B2 PdIn by r2SCAN+rVV10 → E_form -0.58 eV atom⁻¹; vs expt.: formation enthalpy = -122.8 kJ/mol (powder, 320 K, liquid-tin solution calorimetry)
Na3BaTa4O12 (space group Im-3) by phonons alone in r2SCAN, at 300 K → mean free path of conduction electrons at 300 K with the r2SCAN meta-GGA 11.2 nm
Cu2Bi4Te (space group R-3m) by r2SCAN+rVV10 → volume 29.6 Å³/atom
tantalum tungsten nitride (TaWN) (space group #129) by r2SCAN → shear elastic modulus 191 GPa, tensile modulus 484 GPa
Au2Zn3 (space group Cmcm), start: r²SCAN by G0W0@r2SCAN → hot-electron lifetime at 2 eV (G0W0) 19.0 fs, G0W0 electron inelastic mean free path at 2 eV 15.6 nm, τ_h at 2 eV (G₀W₀) 15.6 fs, hot-hole inelastic mean free path λ_h at 2 eV from one-shot GW 16.0 nm, G0W0 electron inelastic mean free path at 5 eV 5.3 nm
cesium copper oxide (CsCuO) (space group #63), temperature: 300, bands: hse06, carriers: holes, doping: 19 by strained cells' stresses (r2SCAN+U) → longitudinal elastic stiffness given to AMSET 33 GPa
W2TeSeS2 (space group #8) by r2SCAN+rVV10 → E_form -0.61 eV atom⁻¹
mercury thallium arsenide (Hg2TlAs2) (space group #166) by rev-vdW-DF2 → total magnetic moment per atom 0.00 μB per atom
InGaTeSe (space group #160) by r2SCAN+rVV10 → total magnetic moment per atom 0.00 μB per atom
HgZn3BeSe5 (space group P1), (3-10) surface by r2SCAN+rVV10 → surface energy per unit area 0.52 J m-2
lithium palladium hydride (Li2PdH4) (space group #139) by r2SCAN+rVV10 → density 3.20 g/cm^3, E_coh per atom 2.77 eV atom⁻¹
lanthanum yttrium gallium oxide (LaYGa2O6) (space group #146) by r2SCAN → max. k_t² 15.7 %, d_33,max 15.7 pC/N, maximum longitudinal piezoelectric stress coefficient 3.54 C m⁻², maximum e31,f 0.53 C m⁻², highest longitudinal piezoelectric g constant 47.1 mV m/N, largest ratio of the squared effective piezoelectric coefficient e31,f to the absolute permittivity 0.8 GPa
ramsdellite-type TiO2 by HSE06 → E_form -3.15 eV atom⁻¹; vs expt.: TiO2 (phase not stated): formation enthalpy = -938 kJ/mol, or -3.24 eV/atom
Mg2SiO4 (space group #227) by HSE06 → calculated E_g (direct) 7.00 eV; vs expt.: Mg2SiO4 (forsterite, Pnma): band gap = 7.8 eV
beta-GaS by HSE06+D3 → total magnetic moment per atom 0.00 μB per atom
chalcopyrite CuAlTe2 by PBEsol, with HSE06's band energies → weighted mobility of holes 130 cm² V⁻¹ s⁻¹, μ_h ⊥ c (tetragonal, trigonal or hexagonal) 370 cm² V⁻¹ s⁻¹